First-principles data

Formula & Symmetry & Case & Method & Remark & Average volume per atom [A^3/atom] & lab value \\
\hline
orthorhombic PtCu3Al8 & C222, orthorhombic & - & DFT (PBEsol) & - & 14.9 & - \\
tetragonal LaIn2Sn & P4/mmm, tetragonal & +0.5% biaxial strain parallel to (110) & DFT (PBE) & - & 27.8 & - \\
SrTiN2 & P4/nmm & - & DFT (PBE) & - & 14.7 & - \\
monoclinic H2MnO2 & C2/m, monoclinic & - & rVV10 & - & 9.0 & H2MnO2 (P-3m1): volume 8.20 Å³/atom (300 K, diffraction) \\
orthorhombic ZrWMo & Imma, orthorhombic & +0.5% biaxial strain parallel to (001) & EAM (force field) & - & 18.5 & - \\
CsCl-type CaPd & Pm-3m, cubic & - & PET-OMat-S (machine-learned potential) & - & 22.2 & - \\
monoclinic Ga3AlB2N6 & Cm, monoclinic & at 2.5 GPa & PET-MAD-S 1.6+D3(BJ) (machine-learned potential) & - & 11.7 & - \\
orthorhombic TaMo2ReS8 & Pmm2, orthorhombic & -1% biaxial strain parallel to (010) & rev-vdW-DF2 & - & 17.5 & - \\
trigonal Hf2SnO6 & P-3m1, trigonal & - & MACE-MPA-0+D3(BJ) (machine-learned potential) & - & 10.8 & - \\
orthorhombic Ca3GeS & Imma, orthorhombic & - & DFT (PBEsol) & - & 27.5 & - \\
hexagonal HfMoN2 & P-6m2, hexagonal & - & PET-OMAD-S (machine-learned potential) & - & 10.7 & - \\
rock-salt MgSe & Fm-3m & - & DFT (PBE) & - & 20.9 & - \\
orthorhombic AgInBi2 & Immm, orthorhombic & -2% biaxial strain parallel to (001) & PET-OMAD-S (machine-learned potential) & - & 26.6 & - \\
trigonal Ti3Ta3C4Si2 & P3m1, trigonal & - & DFT (PBEsol) & - & 12.2 & - \\
LiCl & P63/mmc & - & DFT (PBE) & - & 17.0 & LiCl (Fm-3m): volume 17.00 Å³/atom (diffraction) \\
anduoite (RuAs2) & - & - & DFT (PBEsol) & - & 16.6 & volume 16.61 Å³/atom (diffraction) \\
cubic HfOS & P2_13, cubic & +1.5% biaxial strain parallel to (001) & DFT (PBEsol) & - & 15.1 & - \\
monoclinic GaInAsSb & C2/m, monoclinic & at 2 GPa & DFT (PBE) & - & 23.4 & - \\
trigonal Pb2SnZr3O9 & P-3m1, trigonal & - & SevenNet-0 (machine-learned potential) & - & 15.0 & - \\
TiSiGe & C2/m & - & PET-OMat-S (machine-learned potential) & - & 15.4 & - \\
rock salt InN & - & -0.75% biaxial strain parallel to (001) & MS2 & - & 12.4 & unstrained InN (P63mc): volume 15.39 Å³/atom (diffraction) \\
orthorhombic ordered Hf0.25Ti0.75O2 & C222, orthorhombic & - & GFN1-xTB (tight binding) & - & 10.7 & - \\
monoclinic MnCoTe2S2 & Pm, monoclinic & +1.2% biaxial strain parallel to (001) & DFT (PBE) & doubtful & 19.1 & - \\
tetragonal Pb2ZrTiO6 & P4/mmm, tetragonal & - & BLYP & - & 14.2 & - \\
rhombohedral AgCu3Ni2Sn2 & R3m, rhombohedral & at 2.5 GPa & PET-OMat-S (machine-learned potential) & - & 14.4 & - \\
trigonal Ge2As2Te5 & P-3m1, trigonal & [11-20] axis strained uniaxially by +1% & rev-vdW-DF2 & - & 27.7 & - \\
GaAlSb2 & P3m1 & - & DFT (PBEsol) & - & 29.7 & - \\
ideal β-cristobalite GeO2 & - & - & DFT (r2SCAN) & - & 20.8 & GeO2 (P42/mnm): volume 9.23 Å³/atom (diffraction) \\
orthorhombic ScCuOTe & Pmm2, orthorhombic & +1% biaxial strain parallel to (001) & SevenNet-l3i5 (machine-learned potential) & - & 19.3 & - \\
tetragonal Sn2GeSiO8 & I-4, tetragonal & +1.5% biaxial strain parallel to (100) & rigid-ion Morse (force field) & - & 10.7 & - \\
Al2Se3 & R3 & - & PET-OMat-S (machine-learned potential) & - & 25.7 & Al2Se3 (Cc): volume 24.63 Å³/atom (diffraction) \\
rhombohedral Hf7CN6 & R-3m, rhombohedral & -2% biaxial strain parallel to (0001) & DFT (r2SCAN) & - & 11.3 & - \\